Compound  Symmetry  Theory  Volume per atom [Å³/atom]  experiment
AgCuBr2  P3m1  PET-OMat-S (machine-learned potential)  26.8  -
Co4AlFe3  Im-3m  DFT (LDA)  10.7  -
BaPbSn2O6  P4/mmm  DFT (r2SCAN)  13.9  -
ordered RbSn2Cl2.5Br2.5  Cm  DFT (PBE)  33.5  -
Nb2W3  Fmmm  PET-MAD-S 1.6 (machine-learned potential)  16.7  -
ordered Sn1.5Ge0.5HfN4  Pm  PET-OMat-S (machine-learned potential)  16.3  -
InP  I-4m2  DFT (PBE)  26.5  InP (F-43m): volume 25.03 Å³/atom (diffraction)
ordered HgTe0.5S0.5  P-4m2  PBEsol+D3(BJ)  28.7  -
Ca2CuO2Cl2  I4/mmm  PET-OMat-S (machine-learned potential)  16.8  volume 15.99 Å³/atom (diffraction)
face-centered cubic Ag  -  SCC-DFTB (tight binding)  19.3  volume 16.87 Å³/atom (diffraction)
ordered MgTe0.5Se0.5  P-4m2  PBE+D3(BJ)  29.2  -
rocksalt SnSe  -  PET-OMAD-S (machine-learned potential)  26.3  volume 27.27 Å³/atom (diffraction)
O3-NaCoO2  R-3m  DFT (PBEsol)  9.3  -
SnSi2O6  C2  DFT (PBE)  14.5  -
Fe4Ni  C2/m  DFT (PBE)  11.6  -
PtNiGeSi  P4mm  DFT (PBE)  14.2  -